According to LDA, GaAl3N4 (P3m1) has a calculated widest DOS gap near the Fermi level EF of 3.626 eV and a calculated highest occupied to lowest unoccupied eigenvalue gap of 3.626 eV. Experimentally, GaAl3N4 (alloy, P63mc) has a band gap of 5.2 eV (film, doped, 295 K, photoluminescence).
At the r2SCAN level, a (0001)-oriented slab of vanadium disilicide (about 10 Å thick) (remark: doubtful) shows a work function of 4.08 eV.
According to PBE, a B atom occupying a Si lattice site (site 5 of 6) in ordered Ge0.4Si0.6 (R3m) (16.7% B) has an a-axis lattice constant of 3.818 angstrom, a unit-cell edge length c of 47.31 angstrom, an average distance from the dopant site to its 4 nearest neighbors of 2.185 angstrom and a change in average atomic volume of -7.842 %.
According to r2SCAN+D3(BJ), the (11-20) surface of ScCu2GaO4 (P-3m1) (7.7 Å film) has a calculated bandgap of 1.25 eV.
According to PBE, Se (P3121) has a calculated widest DOS gap near the Fermi level EF of 0.419 eV and a calculated highest occupied to lowest unoccupied eigenvalue gap of 0.419 eV. Experimentally, it has a band gap of 1.74 eV.
According to GLLB-SC, beta-platinum(II) iodide (P21/c) has a calculated bandgap of 1.69 eV.
According to RPBE, beta-copper(I) chloride (11-20) (3.7 Å film) has a surface formation energy of 0.03 J m⁻².
At the PBEsol level, a S atom occupying a N lattice site in HfNbCN (P3m1) (1 in 9) shows an a-axis lattice constant of 3.119 angstrom, a unit-cell edge length c of 5.456 angstrom, an average distance from the dopant site to its 6 nearest neighbors of 2.395 angstrom and a change in average atomic volume of 2.536 %.
At the r2SCAN level, Cd3S2Te (I-4m2) shows an average volume per atom of 28.4 Å³/atom.
At the LDA level, PZT 50/50 (Amm2) shows a directional harmonic mean hole mass ⟨1/mh*⟩⁻¹ of 0.586 m_e.
At the r2SCAN+rVV10 level, a free-standing 2D crystal of bismuth telluride (R-3m) (1 layer) shows a calculated smallest direct gap of 1.488 eV. In experiments on bulk Bi2Te3 (R-3m), the smallest direct gap is 0.18 eV.
According to PBEsol, the (11-20) surface of Pb2SeTe (R-3m) (6.6 Å film) has a work function of 4.46 eV.
According to SevenNet-0 (machine-learned potential), NaLiTaNbO6 (R3) has a ΔHf of -2.58 eV per atom.
At the LDA level, Ta2V (001) (Fmmm) (19.9 Å film) shows a work function of 4.63 eV.
At the r2SCAN level, the (0001) surface of 4H-Ge (P63/mmc) (6.7 Å film, hydrogen-capped) shows a surface formation energy with respect to the bulk and H2 molecules of 0.266 J m⁻².
According to rVV10, a free-standing 2D crystal of NbSnS3Se (Cm) (2 layers) has a valence band maximum below the vacuum level of 5.76 eV.
According to r2SCAN, N substituting for S in Zr2CS MAX phase (P63/mmc) (1 in 8) has an electronic density of states near the Fermi level (within about 0.4 eV) of 0.221 states/eV per atom.
At the r2SCAN+D3(BJ)-ATM level, a neutral vacant Y site in MgYAg (P31m) (27-atom cell) shows an electronic density of states near the Fermi level (within about 0.4 eV) of 0.784 states/eV per atom.
At the PBE level, a Cu atom occupying a Zn lattice site in ordered Mg0.5Zn0.5Se (P63mc) (12.5% Cu) (remark: doubtful: the moment doesn't fit the electron count, so bands are partly filled on this k-mesh) shows a calculated widest DOS gap near the Fermi level EF of 1.236 eV and a calculated highest occupied to lowest unoccupied eigenvalue gap of 0.000 eV.
At the PBEsol level, the (110) surface of TaTiC2 (P4/mmm) (10.9 Å film) shows a work function of 3.77 eV.
According to PBE, PtSn4 (001) (Ccce) (9.8 Å film) has a work function of 4.31 eV. Experiment gives PtSn4 (orthorhombic PtSn4, Ccce) a work function of 4.7 eV (film, (010) face, photoemission secondary electron cut-off).
According to PBE+D3(BJ), Al4In4Te2Se3S3 (P3m1) has an average volume per atom of 26.8 Å³/atom.
At the r2SCAN level, R-phase bismuth ferrite (remark: not the ground state) shows an average volume per atom of 12.6 Å³/atom. When BiFeO3 (R3c) is measured, the volume is 12.47 Å³/atom (295 K, diffraction).
According to r2SCAN, neutral antisite C on the Si sublattice in 2H-silicon carbide (P63mc) (under -0.75% of biaxial strain in the (0001) plane, 48-atom cell) has an average displacement of first-nearest-neighbor atoms away from the defect site of -0.203 angstrom and a maximum atomic displacement in the host lattice of 0.209 angstrom.